Simulation summary

formula & space group & system & theory & remark & result & lab value \\
\hline
MoTiNH & R3m & (11$\bar{2}$0) surface, thickness t = 5.9 Å & PET-OMat-S (machine-learned potential) & - & surface energy 2.1 J/m^2 & - \\
PdFe & P6$_3$/mmc & (10$\bar{1}$0) surface, thickness t = 4.6 Å & DFT (PBEsol) & - & net spin moment 1.6 μB/atom & - \\
zincblende AlP & F$\bar{4}$3m & - & hybrid DFT (HSE06) & - & theoretical energy gap 2.4 eV & band gap 2.45 eV (300 K, indirect absorption edge) \\
ordered Hf$_{0.5}$Ti$_{0.5}$O$_2$ & C2/m & neutral Hf vacancy defect, 36 atoms/cell & DFT (PBE) & - & maximum spin magnetic moment on a single atom 0.366 Bohr magnetons & - \\
HfSSe & P2$_1$/m & ultrathin sheet, 2 monolayers & HSE06@PBE & - & CBM depth below vacuum 4.7 eV & - \\
SnMnCu$_2$ & Cmcm & (001) surface, thickness t = 8.6 Å & DFT (PBEsol) & - & density of states within about 0.2 eV of the Fermi energy 0.500 states/eV per atom; maximum spin magnetic moment on a single atom 3.732 Bohr magnetons & - \\
Al4Se3S & P3m1 & Zn substituting for Al (site 2 of 4), 1 in 16 & PBE+D3(BJ) & doubtful: the moment doesn't fit the electron count, so bands are partly filled on this k-mesh & theoretical largest spacing between adjacent energy levels near the Fermi level 0.701 eV; theoretical energy gap between occupied and unoccupied states 0.000 eV & - \\
rutile RuO$_2$ & - & - & AM05 & - & theoretical energy gap 0.0 eV & band gap 0 eV (a metal, no gap) \\
Co$_3$La$_2$ & Cmce & (110) surface, thickness t = 8.5 Å & DFT (PBEsol) & - & work function Φ 3.1 eV & - \\
Ta2WMoC4 & Amm2 & neutral Ta vacancy (site 1 of 2), 24-atom cell, from the pure elements & revPBE & doubtful: it includes the strain energy of another functional's geometry & formation energy E$_f$ 4.5 eV & - \\
α-PbO2-type TiO$_2$ & - & (001) surface, thickness t = 7.3 Å & hybrid DFT (HSE06) & - & theoretical minimum direct band gap 3.641 eV & bulk TiO2 (anatase, I41/amd): smallest direct gap 3.98 eV (experiment quoted from earlier work) \\
Ge2SiN4 & P21/m & (010) surface, 4.5 Å film & PET-MAD-S 1.6 (machine-learned potential) & - & surface energy 2.6 J/m^2 & - \\